Calculations on Al₂CuPtAg₂ in C2, monoclinic (at the lattice parameters of Ir₂PtCuAl₂) with DFT (PBEsol) yield a DOS near EF (about ±0.2 eV) of 0.255 states/eV per atom, a free-carrier plasma energy averaged over all directions of 5.494 eV and an orientation-averaged ρλ product of 13.58 10⁻¹⁶ Ω m². Calculations on Ga₂InN₂As in P3m1, trigonal with DFT (LDA) yield a DOS near EF (about ±0.2 eV) of 0.095 states/eV per atom. With r2SCAN+D3(BJ), we obtain for In₄S₃SeTe₂ in R3m, rhombohedral a DOS near EF (about ±0.2 eV) of 0.135 states/eV per atom. Calculations on WTaGeSi₃ in P4mm, tetragonal ((100) biaxial strain, ε = +0.8%) with hybrid DFT (HSE06) yield a DOS near EF (about ±0.2 eV) of 0.188 states/eV per atom, a strain energy per atom of 2.155 meV/atom and a mean in-plane stress σ∥ (positive = tensile) of 3.034 GPa. With LAK, we obtain for ZnRuGa in Pmmm (on the lattice of MgRuGa) a DOS near EF (about ±0.2 eV) of 0.550 states/eV per atom and a mean carrier speed at the Fermi energy of 5.241 10⁵ m/s. With HSE06+D3(BJ), we obtain for IrCrSe in Cmcm, orthorhombic (at the lattice parameters of CrIrTe) a DOS near EF (about ±0.2 eV) of 0.222 states/eV per atom. With DFT (PBEsol), we obtain for Ag₃Pd₅ in Cmmm, orthorhombic (+0.8% [010] uniaxial strain) a DOS near EF (about ±0.2 eV) of 0.826 states/eV per atom, a strain energy per atom of 0.238 meV/atom and a uniaxial stress (tension positive) of 0.737 GPa. With HSE12s+SOC, we obtain for Cu₂NiLa in R3̄m, rhombohedral a DOS near EF (about ±0.2 eV) of 0.735 states/eV per atom and a mean carrier speed at the Fermi energy of 3.265 10⁵ m/s. With DFT (LDA), we obtain for Rb2NbCl6 in Fm-3m a DOS near EF (about ±0.2 eV) of 0.892 states/eV per atom. With HSEsol, we obtain for Cu₂Pt₃ in R3̄m, rhombohedral (remark: doubtful: the average over energy may be far from the value at the Fermi level itself, and can even change the other way) a DOS near EF (about ±0.2 eV) of 0.471 states/eV per atom. Calculations on AlTiGe in P6̄2m, hexagonal (at the lattice parameters of ScAlGe) with DFT (LDA) yield a DOS near EF (about ±0.2 eV) of 0.944 states/eV per atom and a max. atomic spin moment ms of 0.001 μB. Calculations on AlHf₅C₂ in P6̄m2, hexagonal with HSE12s yield a DOS near EF (about ±0.2 eV) of 0.296 states/eV per atom. With rMS-RPBEl, we obtain for Al₃Cu₂PdZr₃ in P6̄2m, hexagonal a DOS near EF (about ±0.2 eV) of 0.491 states/eV per atom. Calculations on Ga₃Sc₂La in P4/mmm, tetragonal ((001) biaxial strain, ε = +1.6%) with rev-vdW-DF2 yield a DOS near EF (about ±0.2 eV) of 0.533 states/eV per atom, a strain energy per atom of 2.947 meV/atom and a mean in-plane stress σ∥ (positive = tensile) of 1.483 GPa. With PBEsol+SOC, we obtain for AgCd₂Fe in P4/mmm, tetragonal ((001) biaxial strain, ε = +3%) a DOS near EF (about ±0.2 eV) of 0.591 states/eV per atom, a max. atomic spin moment ms of 2.615 μB and a highest atom-resolved orbital moment mL in absolute value of 0.096 μB. With PBEsol+SOC, we obtain for Pt₂MnHf in I4/mmm, tetragonal a DOS near EF (about ±0.2 eV) of 0.708 states/eV per atom, a max. atomic spin moment ms of 3.445 μB and a highest atom-resolved orbital moment mL in absolute value of 0.024 μB. Calculations on PtSrGe₃ in I4mm, tetragonal with SOGGA yield a DOS near EF (about ±0.2 eV) of 0.309 states/eV per atom. With DFT (r2SCAN), we obtain for SrRuIrSe6 in P312 a DOS near EF (about ±0.2 eV) of 0.526 states/eV per atom, a Voigt–Reuss–Hill shear modulus of 24.96 GPa, an E_Hill of 66.56 GPa, a c11 of 134.2 GPa, a c12 of 78.04 GPa and a c13 of 53.95 GPa. Measurements on unstrained Pd3Co (alloy, Fm-3m) find an ordered moment of 2 μB (for Co, neutron diffuse scattering). With SOGGA, we obtain for Pd₃Co in P4/mmm, tetragonal ((001) biaxial strain, ε = +2%) a DOS near EF (about ±0.2 eV) of 1.063 states/eV per atom, a mean carrier speed at the Fermi energy of 3.320 10⁵ m/s, a degree of spin polarisation around EF of -57.43 %, a max. atomic spin moment ms of 2.059 μB and a mean in-plane stress σ∥ (positive = tensile) of 3.897 GPa. Calculations on InGa3As2Sb2 in R3m with DFT (r2SCAN) yield a DOS near EF (about ±0.2 eV) of 0.023 states/eV per atom. Calculations on Ti₂GeSi₃ in Pmm2, orthorhombic with DFT (LDA) yield a DOS near EF (about ±0.2 eV) of 0.479 states/eV per atom. Calculations on NbWMo4 in Cmmm with r2SCAN+rVV10 yield a DOS near EF (about ±0.2 eV) of 0.472 states/eV per atom. With hybrid DFT (HSE06), we obtain for CuNiLaCa in Amm2, orthorhombic (-4.5% [001] uniaxial strain) a DOS near EF (about ±0.2 eV) of 0.579 states/eV per atom, a mean carrier speed at the Fermi energy of 4.102 10⁵ m/s, a strain energy per atom of 4.583 meV/atom and a uniaxial stress (tension positive) of -1.582 GPa. Calculations on BSi₂Bi in I4̄2d, tetragonal with optB86b-vdW yield a DOS near EF (about ±0.2 eV) of 0.145 states/eV per atom.